First-principles data

Task: estimate the DFT-LDA result for NaCl-type indium monoarsenide.
Answer: volume 22 Å³ per atom
Measurements on InAs (F-43m) find a volume of 27.79 Å³/atom (diffraction).

Q: What does BEEF-vdW give for Al₅As₃Sb₂ (Imm2, orthorhombic)?
A: The electron effective mass is 0.10 electron masses.

Task: estimate the DFT-LDA result for rock-salt stannous selenide (-4.5% uniaxial deformation along [111]).
Answer: volume 25 Å³ per atom
Measurements on unstrained SnSe (Fm-3m) find a volume of 27.27 Å³/atom (diffraction).

Task: estimate the GGA-PBEsol result for D022 NbAl3 (I4/mmm) (-1.5% uniaxial strain along [100]) (remark: without LO-TO splitting).
Answer: highest zone-center phonon 367 cm⁻¹

Q: What does r²SCAN give for Ga2CS (I-42d) (-3.6% biaxial strain in the (100) plane)?
A: The lowest optical phonon at the zone centre (negative if imaginary) is 116.8 cm⁻¹, the mean electronic relative permittivity is 7.211 and the long-wavelength refractive index (mean over directions) is 2.685.

Task: estimate the r²SCAN result for RhAgCu2 (Fm-3m).
Answer: volume 13 Å³ per atom

Task: estimate the r²SCAN result for Zn₄SSeTe₂ (P3m1, trigonal).
Answer: formation energy -0.7 eV per atom

Q: What does HSE give for SrLa2S2F4 (I4/mmm) (+1% biaxial strain in the (001) plane)?
A: The lattice constant a is 4.095 Å, the lattice constant c is 19.61 Å, the density is 5.105 g/cm³, the mean distance to the nearest neighbour is 2.612 Å, the shortest distance from S to its first shell of neighbours is 2.896 Å and the longest distance from S to its first shell of neighbours is 3.175 Å.